LiAgHgO₂ (Cc, #9) was studied in r2SCAN meta-GGA, where its V/N equals 15.6 Å³/atom.
Within r2SCAN meta-GGA, Zr₂TeSe (R3m, #160) is found to have a V/N of 22.3 Å³/atom.
TbB₂C (Pbam, #55) was studied in GGA-PBE, where its V/N equals 10.9 Å³/atom.
Hg3Cd7S8Cl4 (Cm) was studied in r2SCAN+rVV10, where its V/N equals 26.5 Å³/atom.
Within r2SCAN+U, CrTiO₃ (Pnma, #62) is found to have a V/N of 9.8 Å³/atom.
NaHoO₂ (R3m, #160) was studied in r2SCAN meta-GGA, where its V/N equals 14.0 Å³/atom.
La5Sn3 (I4/mcm) was studied in GGA-PBE, where its V/N equals 32.7 Å³/atom.
HoAu₂ (I4/mmm, #139) was studied in GGA-PBE, where its V/N equals 21.0 Å³/atom. Experimentally, it has a volume of 20.15 Å³/atom (diffraction).
GdPt₃Si (P4mm, #99) was studied in r2SCAN meta-GGA, where its V/N equals 17.9 Å³/atom.
Within GGA-PBE, Y6NiAl2 (Immm) is found to have a V/N of 26.5 Å³/atom.
TlScF₆ (R-3, #148) was studied in r2SCAN meta-GGA, where its V/N equals 15.3 Å³/atom.
K₂Na₈O₅ (R-3m, #166) was studied in r2SCAN+rVV10, where its V/N equals 15.7 Å³/atom.
MgSc2SiO6 (P21/c) was studied in r2SCAN meta-GGA, where its V/N equals 9.4 Å³/atom.
Co2(PO4)F (I41/amd) was studied in r2SCAN+U, where its V/N equals 11.4 Å³/atom.
Cu₂Be (P-62m, #189) (spin-unpolarized) was studied in r2SCAN meta-GGA, where its V/N equals 10.2 Å³/atom.
Within r2SCAN meta-GGA, YCuTe₂ (P6₃mc, #186) is found to have a V/N of 28.3 Å³/atom.
Within GGA-PBEsol, Ra2AcBiO6 (Fm-3m) is found to have a V/N of 18.1 Å³/atom.
Within r2SCAN meta-GGA, TiFeOsGe (F-43m) is found to have a V/N of 13.1 Å³/atom.
V₅C₂H₄ (I4/mmm, #139) was studied in GGA-PBE, where its V/N equals 8.0 Å³/atom.
Within r2SCAN meta-GGA, Sc₃Ir₂ (R-3, #148) is found to have a V/N of 19.4 Å³/atom.
Within GGA-PBE, 1T-zirconium disulfide (P-3m1, #164) is found to have a V/N of 26.5 Å³/atom.
Ti₂IrAu (I4/mmm, #139) (spin-unpolarized) was studied in r2SCAN meta-GGA, where its V/N equals 15.5 Å³/atom.
Within r2SCAN meta-GGA, GeO2 (Cmc21) is found to have a V/N of 20.7 Å³/atom. Experiment gives GeO2 (P42/mnm) a volume of 9.20 Å³/atom (diffraction).
Within r2SCAN meta-GGA, GeP2 (Pnma) is found to have a V/N of 22.7 Å³/atom.